r²SCAN gives CuYBaO3 [Pnma] a formation energy of -2.6 eV per atom. r2SCAN+rVV10 predicts that CrAlGeSe5 [R3m] has a formation energy of -0.6 eV per atom. Experimentally, InBiO3 (Pna21) has a volume of 13.99 Å³/atom (diffraction). r2SCAN+rVV10 gives InBiO3 [P2_1] a volume of 15 Å³ per atom. r²SCAN predicts that Hf7Si [Pnma] has a magnetic moment of 0.0 μB per atom. r2SCAN+U gives Co2Na6O5 [P4_2/mnm] a magnetic moment of 0.0 μB per atom. r2SCAN+U predicts that åkermanite-type FeSr2Si2O7 has a largest atomic moment of 3.34 μB, a magnetisation of 0.00 T and a lead of parallel spins over the best other order of -2 meV per magnetic atom. r2SCAN+U+rVV10 predicts that CoBi2O5 [P2_1/c] has a formation energy of -1.2 eV per atom. r²SCAN predicts that CuTiTaO5 [P21/c] has a density of 5.68 g/cm³ and a cohesive energy of 6.49 eV/atom. r2SCAN+U predicts that Sc2MnCoO6 [P31m] (remark: the magnetic order is undecided) has a largest atomic moment of 3.22 μB, a magnetisation of 0.22 T and a lead of parallel spins over the best other order of -26 meV per magnetic atom. r2SCAN+rVV10 gives SnCs2I4 [Cmce] a density of 4.17 g/cm³, an energy above competing phases of 31 meV/atom and a cohesive energy of 2.80 eV/atom. r²SCAN predicts that a (10-13) slab of AlBeLa2GeSi [P6_3mc] has a surface energy of 1.2 J/m². HSE predicts that Na2HfS3 [Fddd] has a magnetic moment of 0.0 μB per atom. r²SCAN predicts that Sn4Fe3V3 [P3m1] has a formation energy of 0.0 eV per atom. r²SCAN predicts that ScNi3B [Pm-3m] has a volume of 12 Å³ per atom. r²SCAN predicts that TaHf2C2N [R-3m] has a shear modulus of 166 GPa and a Young's modulus of 417 GPa. r²SCAN gives a (001) slab of Mn4VH5 [I4/m] a surface energy of 1.3 J/m².